According to DFT-r2SCAN, K2MgGeTe4 (I-42m) (on the lattice of K2MgSnTe4) has a lowest zone-centre optic mode frequency (negative when imaginary) of 56.30 1/cm.
According to SevenNet-l3i5 (machine-learned potential), monoclinic K2Ag2ThS4 (C2/m) (remark: without LO-TO splitting) has a highest optical phonon frequency at Γ of 266 1/cm.
At the DFT-r2SCAN level, tetragonal Sr2Ca2Sb2S (I4/mmm) shows a formation enthalpy of -1.58 eV per atom.
At the HISS level, cubic RhSn2 (Fm-3m) (under biaxial strain of +1% in the (001) plane) shows a cell volume per atom of 20.9 A^3/atom. Experiment gives unstrained RhSn2 (I4/mcm) a volume of 19.25 Å³/atom (diffraction).
At the SevenNet-0 (machine-learned potential) level, tetragonal Ba3Bi2O5Se (P4/mmm) shows a lowest zone-centre optic mode frequency (negative when imaginary) of -43.80 1/cm.
According to DFT-PBEsol, WCu2Al (P4mm) (remark: without LO-TO splitting) has a highest optical phonon frequency at Γ of 332 1/cm.
At the r²SCAN+D3(BJ) level, chalcopyrite magnesium germanium diphosphide shows a formation enthalpy of -0.40 eV per atom.
According to DFT-r2SCAN, trigonal ordered Ga0.25Al0.75P (P3m1) (remark: without LO-TO splitting) has a highest optical phonon frequency at Γ of 467 1/cm.
At the DFT-PBEsol level, rhombohedral Ba3NiO4 (R-3c) (remark: without LO-TO splitting) shows a highest optical phonon frequency at Γ of 602 1/cm.
At the SevenNet-l3i5 (machine-learned potential) level, orthorhombic Ca2ZnO3 (Immm) shows a lowest zone-centre optic mode frequency (negative when imaginary) of -113.0 1/cm.
At the DFT-r2SCAN level, orthorhombic MgHfZnGa (Pmmm) (under biaxial strain of +2.25% in the (010) plane) shows a lowest zone-centre optic mode frequency (negative when imaginary) of 112.6 1/cm.
According to DFT-PBEsol, rhombohedral ordered Mg0.75Zn0.25O (R-3m) (remark: without LO-TO splitting) has a highest optical phonon frequency at Γ of 649 1/cm.
According to PET-MAD-S 1.6 (machine-learned potential), trigonal CsLiTeCl6 (P312) has a lowest zone-centre optic mode frequency (negative when imaginary) of 44.11 1/cm.
At the rev-vdW-DF2 level, Nb2IrCo5 (Amm2) shows a formation enthalpy of -0.29 eV per atom.
At the PET-OMat-S (machine-learned potential) level, hexagonal HfTaCSb (P63mc) shows a C44 of 114.6 GPa, a VRH Poisson's ratio of 0.296, an isotropic aggregate V_P of 4.638 km s⁻¹, an isotropic aggregate V_S of 2.497 km s⁻¹ and an elastic-constant Debye temperature T_D of 324.9 K.
According to DFT-HSE06, Mg7In (Fm-3m) has a cell volume per atom of 22.8 A^3/atom.
According to DFT-r2SCAN, monoclinic Pb2Ti3O8 (C2/m) ((010) plane strained biaxially by +1.5%, remaining dimensions unchanged) (remark: without LO-TO splitting) has a highest optical phonon frequency at Γ of 673 1/cm.
According to vdW-DF-cx, trigonal NaCaScF6 (P3) has a cell volume per atom of 11.3 A^3/atom.
According to DFT-PBEsol, tetragonal CuCdSn2Sb4 (I-4) (remark: without LO-TO splitting) has a highest optical phonon frequency at Γ of 202 1/cm.
According to DFT-PBEsol, tetragonal HfMoSn (I4/mmm) has a formation enthalpy of -0.18 eV per atom.
At the DFT-HSE06 level, tetragonal Sr2Co2GaGe (P4mm) (at the lattice parameters of Sr2Ir2GaGe) shows a net magnetic moment μ of 0.61 Bohr magnetons per atom.
At the r²SCAN+rVV10 level, hexagonal TiWS2Te2 (P-6m2) shows a cell volume per atom of 22.3 A^3/atom.
At the DFT-PBEsol level, rhombohedral SnHfO3 (R3m) shows a static relative permittivity of 24.7.
According to DFT-PBEsol, monoclinic Li2Ga2S3Se (C2) has an isotropic aggregate V_S of 2.480 km s⁻¹ and an elastic-constant Debye temperature T_D of 301.4 K.